According to GGA-PBEsol, LaInGe (C2/m) (remark: without LO-TO splitting) has a highest zone-center phonon of 166 cm⁻¹. At the HSE03 level, iron chromium sulfide (C2/m) (under 6 GPa) shows a density of states within about 0.2 eV of the Fermi level of 0.245 states/eV per atom. According to HSE, Mg₂SnGeN₄ (I-4) has a bulk modulus of 151 GPa. According to GGA-PBEsol, ZrVRu2 (P4/mmm) has a volume of 15.0 Å³ per atom. At the r²SCAN level, dicobalt silicide (Fm-3m) (remark: doubtful) shows a spin polarisation near the Fermi level of -28.71 % and a largest spin moment on one atom of 0.231 μB. According to HSE, Ga₂Al₂N₃P (P3m1) (cell parameters taken from In₂Al₂N₃P) has a density of states within about 0.2 eV of the Fermi level of 0.051 states/eV per atom. At the PBEsol+DMFT level, intermetallic TiZnGa₂ (C2/m) shows a largest lasting moment of a d shell in the paramagnet of 0.119 μB, a largest instantaneous moment of a d shell of 1.662 μB and a mass enhancement of the quasiparticles of 1.130. At the r2SCAN+SOC level, BaCaAg2As2 (P-3m1) shows a volume of 24.8 Å³ per atom. According to GGA-PBEsol, intermetallic FeRu₃Cu₂Al₆ (I4mm) has a formation energy of -0.50 eV per atom. According to rSCAN, copper aluminum silicide (CuAl₆Si₂) (P-62m) (remark: doubtful: it includes the strain energy of another functional's geometry) has a formation energy of 0.03 eV per atom. At the GGA-PBEsol level, intermetallic TiRh₂Al₃ (P4/mmm) ((001)-plane biaxial strain: +0.75%) shows a volume of 14.1 Å³ per atom. According to HSE, intermetallic VMo₂ (I4/mmm) has a volume of 14.5 Å³ per atom. According to PET-OMat-S (machine-learned potential), ScAlB4 (P6/mmm) (1 + 1 superlattice) has a volume of 9.2 Å³ per atom. At the PBEsol+SOC level, La2InFeO6 (R-3) (remark: not the ground state) shows a largest spin moment on one atom of 3.954 μB and a largest orbital moment on one atom, in size of 0.018 μB. Experimentally, unstrained Ca2Ta2O7 (Fd-3m) has a volume of 12.67 Å³/atom (diffraction). At the r²SCAN level, pyrochlore calcium pyrotantalate (uniaxial strain ε = -1.5% along [111]) shows a volume of 12.8 Å³ per atom. According to r2SCAN+rVV10, VSnSSe₃ (Cm) (cell parameters taken from ZrSnSSe₃) has a magnetic moment of 0.17 μB per atom.